hexagonal NaGaS₂ (P6̄m2, hexagonal) (using the InGaS₂ cell parameters) was studied in PBE+rVV10L, where its electronic DOS in a window of about ±0.2 eV centered on the Fermi energy equals 0.636 states/eV per atom. tetragonal TiV₄Si₃ (I4/mcm, tetragonal) (-3% isotropic strain within the (001) plane) was studied in GGA-PBE, where its strain component in the direction normal to (001) equals 2.635 %. Within GGA-PBE, TiSi2O6 (C222) (-1% biaxial strain in the (001) plane) is found to have a distance from Si to its farthest first-shell neighbor of 1.632 Å and a strain component in the direction normal to (001) of 1.234 %. Within vdW-DF-cx, orthorhombic ordered Sc₀.₂₅In₀.₅Al₀.₂₅N (Cmmm, orthorhombic) is found to have a minimum optical phonon frequency ω_min at the Γ point (imaginary modes negative) of 117.0 cm^-1. monoclinic CdZnV₂O₇ (C2, monoclinic) was studied in LAK, where its calculated minimum direct band gap equals 2.905 eV. Within GGA-PBEsol, TiSn3S6Se2 (Cm) (-2.4% biaxial strain in the (001) plane) is found to have a distance from S to its farthest first-shell neighbor of 2.595 Å and a strain component in the direction normal to (001) of 1.218 %. As2Te3 (C2/m) was studied in vdW-DF-cx, where its volume equals 28.2 Å3/atom. Measurements on As2Te3 (C2/m) find a volume of 28.35 Å³/atom (300 K, diffraction). Within RPBE, cubic ordered Sn₀.₅Si₀.₅O₂ (F4̄3m, cubic) (under an applied pressure of 2 GPa) is found to have an electron effective mass m* of 0.50 m0. trigonal YSc₂N₃ (P3̄m1, trigonal) (+0.5% isotropic strain within the (0001) plane) was studied in GGA-PBEsol, where its unit-cell parameter a equals 3.272 Å, its lattice constant c equals 15.91 Å, its crystallographic density D_x equals 4.970 g/cm^3, its mean NN distance equals 2.293 Å, its shortest Y–neighbor distance in the first coordination shell equals 2.371 Å and its distance from Y to its farthest first-shell neighbor equals 2.371 Å. Within r2SCAN meta-GGA, a 2D form of ordered InTe₀.₂₅Se₀.₅S₀.₂₅ is found to have a hole effective mass (harmonic mean over directions) of 0.273 m0. α-molybdenum disilicide (I4/mmm, tetragonal) was studied in GGA-PBEsol, where its volume equals 13.3 Å3/atom. In experiments on MoSi2 (I4/mmm), the volume is 13.42 Å³/atom (diffraction). monoclinic TaNbO₅ (Pm, monoclinic) (-2% isotropic strain within the (001) plane) was studied in r2SCAN meta-GGA, where its calculated minimum direct band gap equals 3.083 eV. trigonal TiSSe (P3m1, trigonal) (using the SnSSe cell parameters) was studied in optB88-vdW, where its calculated E_gap equals 0.21 eV. Within r2SCAN meta-GGA, cubic iron palladium (Pm3̄m, cubic) (remark: not the ground state) is found to have an electronic DOS in a window of about ±0.2 eV centered on the Fermi energy of 1.085 states/eV per atom, a mean Fermi velocity ⟨v_F⟩ of 3.513 10⁵ m/s, a spin polarization near the Fermi level of -72.23 %, a max. atomic spin moment m_s of 3.362 Bohr magnetons and an E − E(CuPt-type) of 17.84 meV per atom. Measurements on FePd (CuAu type, P4/mmm) find an ordered moment of 2.9 μB (for Fe, ordered state). Within rVV10, hexagonal SnZnSe₂ (P6̄m2, hexagonal) is found to have a calculated E_gap of 0.20 eV. tetragonal ordered Hg₀.₂₅Zn₀.₇₅S (P4̄m2, tetragonal) (+2.4% isotropic strain within the (001) plane) was studied in r2SCAN meta-GGA, where its volume equals 21.4 Å3/atom.